Computed values

When Ti3In (Pm-3m) is calculated with r2SCAN meta-GGA, the magnetic moment is 1.16 μB/atom.
When SrCaGe (Pnma) is calculated with r2SCAN meta-GGA, the density is 3.26 g/cm³, the energy above competing phases is 59 meV/atom and the cohesive energy is 3.26 eV/atom.
When CaN (R-3m) is calculated with r2SCAN meta-GGA (remark: the magnetic order is undecided), the magnetic moment is 0.00 μB/atom.
We ran r²SCAN+U+rVV10 on MnRuBr6 (R3) and found that its density is 4.81 g/cm³, its energy above competing phases is -7 meV/atom and its states at Fermi level is 0.24 per eV per atom.
We ran HSEsol on Sr2PI (Fd-3m) and found that its volume is 33.4 Å³/atom.
When NaMn2F6 (C2/m) is calculated with GGA-PBE, the theoretical band gap is 0.34 eV.
We ran DD-r²SCANH with spin-orbit coupling on potassium triselenide (Cmc2_1) and found that its excess of the least direct gap over the band gap by DD-r2SCANH is 0.10 eV.
We ran GGA-PBE on LiTa3B6 (Amm2) and found that its volume is 10.9 Å³/atom.
We ran r2SCAN meta-GGA on Li2MgSnS4 (P4_122) and found that its theoretical least direct gap is 1.96 eV.
When DyRh3PdPb (R3m) is calculated with r2SCAN meta-GGA (remark: 4f levels left out), the theoretical band gap is 0.00 eV.
We ran GGA-PBEsol on Ni4GaSi (Pmn2_1) and found that its magnetic moment is 0.00 μB/atom.
We ran r²SCAN+rVV10 on hafnium tritelluride (P2_1/m) and found that its formation energy is -0.73 eV/atom.
When LaHTe (P6_3/mmc) is calculated with HSEsol, the magnetic moment is 0.00 μB/atom.
When barium digermanide (P-3m1) is calculated with r2SCAN meta-GGA, the density is 5.60 g/cm³, the energy above competing phases is 26 meV/atom, the cohesive energy is 3.87 eV/atom and the states at Fermi level is 0.10 per eV per atom. As measured, BaGe2 (orthorhombic BaSi2 type, Pnma) has a density of 5.14 g/cm³.
We ran HSE06 hybrid DFT on Lu2Ti2O5Se2 (I4/mmm) and found that its theoretical band gap is 1.27 eV.
We ran r2SCAN meta-GGA on MnP-type vanadium arsenide (spin polarisation off) and found that its theoretical band gap is 0.00 eV. Experimentally, VAs (Pnma) has a band gap of 0 eV (metallic, no gap).
When RaRu2O6 (P-31m) is calculated with r2SCAN meta-GGA, the lead of parallel spins over the best other order is -268 meV per magnetic atom.
When Na8Sr3MgNi4F24 (P1) is calculated with r²SCAN+U, the volume is 12.6 Å³/atom.
When LiBH4 (Cmc21) is calculated with r2SCAN meta-GGA, the electronic permittivity by r2SCAN is 2.45.
We ran r²SCANh on Ca2RuH4 (Cmcm) and found that its theoretical band gap is 1.26 eV.
We ran r2SCAN meta-GGA on Na9Au2Sb4 (R-3m) and found that its volume is 29.2 Å³/atom.
When Na2AuH6 (Fm-3m) is calculated with r2SCAN meta-GGA, the Bader charge of H is -0.28 e.
When NaFeF3 (Pnma) is calculated with r²SCAN+U, the largest atomic moment is 3.44 μB, the magnetisation is 0.00 T and the lead of parallel spins over the best other order is -26 meV per magnetic atom. In experiments on NaFeF3 (Pnma), the ordered moment is 4.246 μB (for Fe, 2 K, neutron powder diffraction).
When calcium thioaluminate (I-4) is calculated with HSEsol, the volume is 22.4 Å³/atom.